Simulation summary

trirutile-type Al₂TeO₆, (100) slab, top layer 3 O, then Al₂Te, from the bulk band edges by r2SCAN => electron affinity 5.72 eV
CuPtF6 (space group P-1), (01-1) surface, ending in half a plane of F over half a plane of F and 2 F, from the bulk band edges by HSE06 => electron affinity 6.06 eV
chalcopyrite-type ZnSiP₂, (110) slab, top layer ZnSiP₂, then ZnSiP₂, from the bulk band edges by r2SCAN => electron affinity 4.07 eV
Ag₂CuP₄O₁₂ (space group C2/c, monoclinic), (001) slab, top layer Ag (out of AgPO₂), then O, O, P, O, PO₂ (out of AgPO₂), CuO₂ and AgPO₂, from the bulk band edges by r2SCAN => electron affinity 4.80 eV
ordered ZnSnSb₀.₅As₁.₅ (space group C2, monoclinic), (100) slab, top layer a half-occupied layer of As, then ZnSn, from the bulk band edges by HSE06 => electron affinity 4.50 eV
CuInTeS (space group Cc, monoclinic), (010) slab, top layer InTe, then S, from the bulk band edges by HSE06 => electron affinity 4.28 eV
manganese gallium sulfide (MnGa₂S₄) (space group I-4, tetragonal), (100) slab, top layer a half-occupied layer of S, then a half-occupied layer of S and MnGa₂, from the bulk band edges by HSE06 => electron affinity 4.14 eV
BaPb₂(CO₃)₂F₂ (space group R-3m, rhombohedral), (0001) slab, top layer Pb, then CO₃, from the bulk band edges by r²SCAN+rVV10 => electron affinity 0.84 eV
SrB₂O₄ (space group Pbcn, orthorhombic), (010) slab, top layer 2 O, then 2 B, from the bulk band edges by HSE06 => electron affinity 0.87 eV
C₄H₁₄CdCl₄N₂ (space group P2₁/c, monoclinic), (011) slab, top layer Cl, then Cd₂Cl₂, from the bulk band edges by r²SCAN+rVV10 => electron affinity 3.46 eV
Li5NbO5 (space group C2/m), (010) surface, ending in Li5NbO5 over Li5NbO5, from the bulk band edges by HSE06 => electron affinity 1.86 eV
lead aluminum oxide (PbAl₂O₄) (space group Ama2, orthorhombic), (100) slab, top layer PbO, then AlO, from the bulk band edges by r2SCAN => electron affinity 2.12 eV
wurtzite BeO, (11-20) slab, top layer BeO, then BeO, from the bulk band edges by r2SCAN => electron affinity -0.89 eV; vs measured: BeO (P63mc): electron affinity = 1.5 eV
LaAgOS (space group P4/nmm, tetragonal), (001) slab, top layer a half-occupied layer of Ag, then S, from the bulk band edges by HSE06 => electron affinity 3.31 eV
Cs₂Al₂As₂O₇ (space group Imm2, orthorhombic), (110) slab, top layer a half-occupied layer of CsO₂, then As, from the bulk band edges by HSE06 => electron affinity 1.66 eV
silver copper aluminum oxide (AgCuAl₂O₄) (space group P-6m2, hexagonal), (0001) slab, top layer a half-occupied layer of Ag, then O, from the bulk band edges by r2SCAN => electron affinity 2.60 eV
barium phosphide (Ba₃P₁₄) (space group P2₁/c, monoclinic), (010) slab, top layer a half-occupied layer of Ba, then P, from the bulk band edges by r2SCAN => electron affinity 2.10 eV
FeAl₃ intermetallic (space group P4₂/mnm, tetragonal), (101) slab, top layer a half-occupied layer of Al, then Al and Al, from the bulk band edges by r2SCAN => electron affinity 3.90 eV
rock-salt CaSe (space group Fm-3m, cubic), (210) slab, top layer a half-occupied layer of CaSe, then CaSe, from the bulk band edges by HSE06 => electron affinity 2.31 eV; vs measured: CaSe (Fm-3m): electron affinity = 2.32 eV (temperature dependence of conductivity and thermionic emission)
strontium copper oxide (SrCu₂O₂) (space group I4₁/amd, tetragonal), (100) slab, top layer a half-occupied layer of Cu, then SrCuO₂, from the bulk band edges by HSE06 => electron affinity 1.22 eV
SrMn(SeO₃)₂ (space group P2₁/c, monoclinic), (010) slab, top layer O, then a half-occupied layer of Se, O and SrO, from the bulk band edges by r²SCAN+U => electron affinity 2.77 eV
Cs₄TlSbCl₁₂ (space group I4₁/amd, tetragonal), (110) slab, top layer a half-occupied layer of Cl, then 2 Cl, 2 Cs, TlSbCl₄, 2 Cs, 2 Cl and 4 Cl, from the bulk band edges by HSE06 => electron affinity 5.60 eV
LiSr₂Al(CN₂)₄ (space group C2/c, monoclinic), (11-1) slab, top layer LiAl, then 3 N, from the bulk band edges by HSE06 => electron affinity 2.30 eV
cerium hafnium oxide (CeHf₃O₈) (space group P-1, triclinic), (010) slab, top layer O, then O and O, from the bulk band edges by HSE06 => electron affinity 4.12 eV